AgAlSSe (space group Cc), (010) surface, 12.2 Å film by DFT (PBEsol) → electron affinity 4.1 eV
Nb3TaO8 (space group Cmmm) by DFT (PBE) → lattice constant a 6.985 Å, lattice constant b 7.019 Å, lattice constant c 5.875 Å
NiPtV (space group Imm2), (100) facet, 4.0 Å thick by DFT (PBEsol) → work function 4.9 eV
VTiO4 (space group P-421m) by MACE-MPA-0 (machine-learned potential) → shear modulus (Hill average) 87.42 GPa, Young's modulus (Hill average) 228.4 GPa, elastic constant C11 239.3 GPa, elastic constant C12 137.3 GPa, elastic constant C13 178.5 GPa, elastic constant C33 377.8 GPa
CdO (cadmium oxide), (10-10) surface slab, ~12 Å thick by r2SCAN meta-GGA → electron affinity 5.2 eV
Ag2PbO2 (silver plumbite) (space group C2/c) by DFT (PBE) → lattice constant a 8.798 Å, lattice constant b 9.130 Å, lattice constant c 6.238 Å, β of the conventional cell 131.8 ° [measured: b = 8.704 Å (crystal structure refinement, on the paper's own axes)]
SnGe3Si2N8 (space group Pm), Al_Ge (site 1 of 3), 16.7% Al substitution by HSE06 hybrid DFT (remark: doubtful) → calculated widest gap near the Fermi level 2.603 eV, net spin moment of the cell 0.998 μB
NiAs-type scandium monotelluride, (0001) biaxial strain, ε∥ = +1% by DFT (PBEsol) → density of states within about 0.4 eV of the Fermi level 0.749 states/eV per atom